Calculated properties

GeSb₂Te₄, two-dimensional crystal, uniaxial strain of +0.5% in the sheet plane, transverse to the shortest primitive vector
functional: PBEsol
remark: doubtful
ionisation energy: 4.5 eV

ordered WS₀.₅Se₁.₅ (space group P3m1)
functional: PBE+D3(BJ)
ρ: 9.171 g/cm³
average nearest-neighbor distance ⟨dNN⟩: 2.494 angstrom
a-axis lattice constant: 3.247 angstrom
unit-cell edge length c: 12.62 angstrom
mean bond length between the W site and its 6 nearest neighbours: 2.504 angstrom

MoTaSe₄ (space group P-6m2), -1.2% isotropic strain within the (0001) plane
functional: LDA
electronic density of states near the Fermi level (within about 0.2 eV): 0.442 states/eV per atom
energy difference ΔE with respect to the unstrained lattice: 4.382 meV/atom
avg. in-plane stress (+ = tension): -2.895 GPa

Co₆ZrHfB (space group P4mm)
functional: PET-OMat-S (machine-learned potential)
mean atomic volume: 12 Å³ per atom

zinc-blende BiGa
functional: PBE
mean atomic volume: 34 Å³ per atom

WMoB4 (space group P63mc)
functional: PBEsol
electronic density of states near the Fermi level (within about 0.4 eV): 0.287 states/eV per atom
energy relative to the P-3m1 ordering with 14% unlike pairs: -0.345 meV/atom

SnSe, two-dimensional crystal, +1.2% equibiaxial in-plane strain
functional: PBE
average nearest-neighbor distance ⟨dNN⟩: 2.718 angstrom
height difference Δz between the highest and lowest atoms: 2.748 angstrom
shortest Sn–X distance (X in the first shell): 2.718 angstrom
d_max from Sn to its first coordination shell: 3.318 angstrom

Ti8CN3 (space group C222), +3% biaxial strain in the (001) plane
functional: PW91
electronic density of states near the Fermi level (within about 0.4 eV): 0.528 states/eV per atom

SbTaO₄ (space group Cmmm)
functional: PBEsol
remark: doubtful
hole eff. mass (directional harmonic avg.): 1.248 m_0

In₂S₃ (space group R-3m), +1.5% isotropic strain within the (0001) plane
functional: PBE+D3(BJ)
mean atomic volume: 22 Å³ per atom
measured: unstrained In2S3 (R-3c): volume = 21.83 Å³/atom (diffraction)

CuCo (space group P-6m2)
functional: PBEsol
ΔHf: 0.2 eV atom⁻¹

Co₉NbTaTi (space group P4mm), +3% biaxial strain in (110), no Poisson relaxation
functional: PBEsol
electronic density of states near the Fermi level (within about 0.4 eV): 1.265 states/eV per atom
energy difference ΔE with respect to the unstrained lattice: 35.59 meV/atom
avg. in-plane stress (+ = tension): 15.93 GPa